Crystal, Symmetry, Case, observed, Theory, Remark, Result
tetragonal SmCo2B2, I4/mmm, -, -, DFT (r2SCAN), -, E_f -0.5 eV atom⁻¹
hexagonal IrCu, P6_3/mmc, nonmagnetic calculation, -, DFT (r2SCAN), -, crystallographic density Dx 16.19 g/cc; cohesion energy 5.43 eV atom⁻¹; N(EF) 0.784 per eV per atom
tetragonal ScZr2Pt2, I4/mmm, -, -, DFT (PBEsol), -, E_f -0.9 eV atom⁻¹
orthorhombic B3P2N, Cmc2_1, -, -, HSE06+D3, -, E_f -0.5 eV atom⁻¹
orthorhombic AcIrO3, Pnma, -, -, r2SCAN+rVV10, -, atomic volume 13 Å3/atom
moissanite-6H (SiC), -, (20-21) facet, SiC (phase not stated): mean surface energy 2.8 J/m² (ceramic), DFT (r2SCAN), may be polar, surface energy σ 3.6 J/m2
monoclinic ScS2, C2/m, -, -, hybrid DFT (HSE06), -, calculated band gap Eg 1.5 eV
WRu2Ir, Cmcm, (010) surface, -, DFT (r2SCAN), -, WF 4.8 eV
monoclinic CuCoO2, C2/m, -, -, r2SCAN+U, -, crystallographic density Dx 6.48 g/cc; energy above the convex hull of competing phases 47 meV/atom
Rh, Cmcm, -, Rh (Fm-3m): volume 13.75 Å³/atom (diffraction), DFT (r2SCAN), -, atomic volume 14 Å3/atom
triclinic Cs6TlPb5Br18 (110), P-1, -, -, r2SCAN+rVV10, -, surface energy σ 0.2 J/m2
Rh2CuGa4, R-3m, (0001) surface, -, DFT (r2SCAN), -, WF 4.1 eV